Simulation summary

formula & symmetry & case & functional & result & experiment \\
\hline
Zn3SSe2 & I-4m2, No. 119 & under biaxial strain of +1.6% in the (001) plane & r2SCAN meta-GGA & energy relative to the unstrained structure 2.718 meV atom⁻¹; direction-averaged in-plane stress σip (positive for tension) 1.268 GPa & - \\
Cu2AgSbTe4 & I-42m, No. 121 & - & MACE-MPA-0 (machine-learned potential) & minimum optical phonon frequency ω_min at the Γ point (imaginary modes negative) 40.25 cm^-1 & - \\
NiZnSc4Mg4 & Cmmm, No. 65 & - & DFT-LDA & near-Fermi-level density of states (DOS, window half-width ≈ 0.2 eV) 0.879 states/eV per atom & - \\
CaAuP & P63/mmc & - & GGA-PBEsol & V/N 20.3 Å³ per atom & volume 20.47 Å³/atom (diffraction) \\
MnCrNb2 & Fm-3m, No. 225 & +2% [001] uniaxial strain, lateral dimensions fixed & HISS & near-Fermi-level density of states (DOS, window half-width ≈ 0.2 eV) 0.505 states/eV per atom; Fermi-surface average of vF 5.792 10⁵ m/s; energy relative to the unstrained structure 7.859 meV atom⁻¹; σ_uniaxial (tensile > 0) 8.627 GPa & - \\
CuCs4Br3 & Cmmm, No. 65 & - & r2SCAN meta-GGA & mean electronic dielectric constant ε∞ 2.837; direction-averaged n(0) 1.684 & - \\
TiHfSe2Te2 & P3m1, No. 156 & - & rev-vdW-DF2 & near-Fermi-level density of states (DOS, window half-width ≈ 0.2 eV) 0.345 states/eV per atom & - \\
Ni5CoPtFe & P4/mmm, No. 123 & - & DFT-LDA & magnetization M 0.98 μB per atom & - \\
TlCuSe2 & P-4m2, No. 115 & - & DFT-LDA & ΔHf -0.20 eV/atom & TlCuSe2 (I-42d): formation enthalpy -97.91 kJ/mol (298 K, EMF with Cu4RbCl3I2 solid electrolyte) \\
Ag3Na2KSbP & R3m, No. 160 & - & r2SCAN meta-GGA & minimum optical phonon frequency ω_min at the Γ point (imaginary modes negative) 51.58 cm^-1 & - \\
CdZn4S2Te3 & R3m & -1.6% biaxial strain in the (10-10) plane & GGA-PBEsol & minimum optical phonon frequency ω_min at the Γ point (imaginary modes negative) 25.99 cm^-1 & - \\
AlZnPdRh & P4mm, No. 99 & lattice parameters set to RhPdZnGa values & WC & near-Fermi-level density of states (DOS, window half-width ≈ 0.2 eV) 0.311 states/eV per atom; Fermi-surface average of vF 5.865 10⁵ m/s & - \\